Within r2SCAN, a (11-20) slab of Mn2Fe5Co (R3m) (6.0 Å film) is found to have a magnetic moment per atom of 2.96 μB per atom.

A (11-20) slab of MgSnCoF6 (P312) (10.6 Å film) was studied in PBEsol, where its magnetic moment per atom equals 0.33 μB per atom.

A 2D sheet of FeCuO (P4/nmm) (1 layer) was studied in rVV10 (remark: not the ground state), where its magnetic moment per atom equals 1.07 μB per atom.

Within r2SCAN, Zr2Fe8SiGe3 (Amm2) is found to have a magnetic moment per atom of 1.38 μB per atom.

Within r2SCAN, the (10-10) surface of Pd5Ni (R32) (8.1 Å film) is found to have a magnetic moment per atom of 0.48 μB per atom.

Within optB88-vdW, Nb2MnFe2Al (Cmcm) is found to have a magnetic moment per atom of 0.65 μB per atom.

RhCo2Ni (I4/mmm) was studied in PBEsol, where its magnetic moment per atom equals 1.26 μB per atom.

Within HSE06, a (100) slab of TbRh2Ge2 (I4/mmm) (8.2 Å film) is found to have a magnetic moment per atom of 1.27 μB per atom.

The (11-20) surface of CoCuAl5 (R3m) (5.6 Å film) was studied in r2SCAN, where its magnetic moment per atom equals 0.20 μB per atom.

Within r2SCAN+D3(BJ), La4MoSeS2Te8 (Cm) is found to have a magnetic moment per atom of 0.10 μB per atom.

Within BEEF-vdW, Ni4Au3 (I4/mmm) is found to have a magnetic moment per atom of 0.28 μB per atom.

Within PBEsol, a (100) slab of MoMn2B4 (Immm) (7.5 Å film) is found to have a magnetic moment per atom of 0.58 μB per atom.

The (010) surface of MnFe4Ni (Amm2) (8.5 Å film) was studied in HSE06, where its magnetic moment per atom equals 2.78 μB per atom.

The (101) surface of Ta3WMn2 (P4/mmm) (11.7 Å film) was studied in PBEsol, where its magnetic moment per atom equals 0.25 μB per atom.

A (0001) slab of NpI3 (neptunium triiodide) (P63/m) (6.8 Å film) was studied in optPBE-vdW (remark: not the ground state), where its magnetic moment per atom equals 1.00 μB per atom.

A (110) slab of RuCo4Ni3 (Pmm2) (8.1 Å film) was studied in PBEsol, where its magnetic moment per atom equals 1.01 μB per atom.

The (100) surface of SrCuCrAs2 (I-4m2) (8.0 Å film) was studied in r2SCAN+rVV10, where its magnetic moment per atom equals 0.60 μB per atom.

A (11-20) slab of Co3PdNi (R3m) (7.6 Å film) was studied in HSE06 (remark: doubtful: the run may have ended in a false, metastable or unconverged electronic or spin state), where its magnetic moment per atom equals 1.45 μB per atom.

Na2IrO4 (C2/m) was studied in r2SCAN, where its magnetic moment per atom equals 0.14 μB per atom.

Within rMS-RPBEl, CaIrO3 (Cmcm) is found to have a magnetic moment per atom of 0.16 μB per atom. Experimentally, it has a saturation moment per atom of 0.008 μB (polycrystal, 5 K, SQUID magnetometry).

Within PBEsol, Fe3Pt6MnNi2 (C2/m) (remark: not the ground state) is found to have a magnetic moment per atom of 1.34 μB per atom.

Within OFR2, FeCoSn2 (P4/mmm) is found to have a magnetic moment per atom of 0.39 μB per atom.

Within PBEsol, TiCo6Sn6 (P6/mmm) is found to have a magnetic moment per atom of 0.06 μB per atom.

Within r2SCAN, a slab model of the (010) surface of Sc2NiAs (about 9 Å thick (on the ordered crystal's own axes), with Pt for the outermost Ni) is found to have a magnetic moment per atom of 0.06 μB per atom.

Within PBEsol+SOC, the (100) surface of HfMoO4 (Cmmm) (6.7 Å film) is found to have a magnetic moment per atom of 0.00 μB per atom.

A (010) slab of Fe2CoPt3 (Cmmm) (17.0 Å film) was studied in PBEsol, where its magnetic moment per atom equals 1.49 μB per atom.

Within HSE06, a (100) slab of LuVO3 perovskite (5.5 Å film) is found to have a magnetic moment per atom of 0.40 μB per atom.

Within SOGGA, a (100) slab of La2FeAlO6 (I4/m) (5.4 Å film) (remark: not the ground state) is found to have a magnetic moment per atom of 0.50 μB per atom.

The (110) surface of FrRbMnF6 (F-43m) (12.5 Å film) was studied in PBEsol, where its magnetic moment per atom equals 0.33 μB per atom.

Within PBEsol, a (100) slab of VO2 (vanadium dioxide) (I4/m) (15.0 Å film) is found to have a magnetic moment per atom of 0.33 μB per atom.

Within TM, MnFe3 (P63/mmc) is found to have a magnetic moment per atom of 2.95 μB per atom.

RhCo (C2/m) was studied in r2SCAN, where its magnetic moment per atom equals 1.43 μB per atom.